First-principles data

- MoF$_{6}$ (P$\bar{3}$1m): PET-MAD-S 1.6+D3(BJ) (machine-learned potential) average volume per atom 13.6 Å3/atom; vs measured: MoF6 (Pnma): volume 14.84 Å³/atom (diffraction)
- Hf$_{5}$TaO$_{12}$ (C2/m): r2SCAN mean bond length between the Hf site and its 6 nearest neighbours 2.081 angstrom
- Rh$_{2}$CdSe$_{4}$ (C2/m): PBEsol+DMFT max. long-lived d moment (PM state) 0.039 μ_B, largest instantaneous d-electron local moment 1.177 μ_B
- GaAl$_{5}$Ag$_{9}$ (R3): BEEF-vdW (remark: doubtful) D(E) averaged from about 0.4 eV below to about 0.4 eV above E$_{F}$ 0.265 states/eV per atom
- Pd$_{2}$KCs$_{3}$H$_{4}$ (Amm2), at the lattice parameters of Cs$_{3}$RbPd$_{2}$H$_{4}$: PBEsol G$_{H}$ 4.42 GPa, modulus of elasticity (Hill average) 11.96 GPa, Poisson's ratio (Voigt–Reuss–Hill average) 0.353, longitudinal sound velocity v$_{l}$ (polycrystalline) 2.112 km/s, aggregate shear-wave velocity V$_{S}$ 1.007 km/s
- Ru$_{4}$NbGe$_{3}$ (I4/mmm): GAM average volume per atom 14.2 Å3/atom
- Pt$_{4}$Ba$_{2}$GeSb$_{3}$ (P$\bar{4}$m2), under biaxial strain of +2.4% in the (110) plane: PBEsol calculated E$_{gap}$ 0.00 eV
- DyNbO4 (C2/c): PBEsol maximum local spin moment 4.860 μ_B
- MgZn$_{7}$Se$_{7}$Te (P3m1): HSE06 calculated E$_{gap}$ 1.46 eV
- AlSe, atomically thin sheet, biaxial strain ε$_{∥}$ = +2%: HSE06@PBE calculated minimum direct band gap 3.308 eV
- MnCaF$_{6}$ (P312): PBEsol average volume per atom 13.5 Å3/atom
- Ti$_{2}$BN (Cmcm): r2SCAN-L D(E) averaged from about 0.2 eV below to about 0.2 eV above E$_{F}$ 0.379 states/eV per atom
- AlPd (Cmcm): SG4 average volume per atom 14.6 Å3/atom
- C$_{6}$H$_{9}$BF$_{3}$NO (P2$_{1}$/c): rVV10 G$_{H}$ 7.81 GPa, modulus of elasticity (Hill average) 20.37 GPa, Poisson's ratio (Voigt–Reuss–Hill average) 0.304
- ZrS2, sheet: LDA lowest optical-branch frequency at the BZ center (negative for an imaginary mode) 162.7 cm-1
- Co$_{3}$Ru$_{7}$W$_{2}$ (Pm): r2SCAN net spin moment 0.26 Bohr magnetons per atom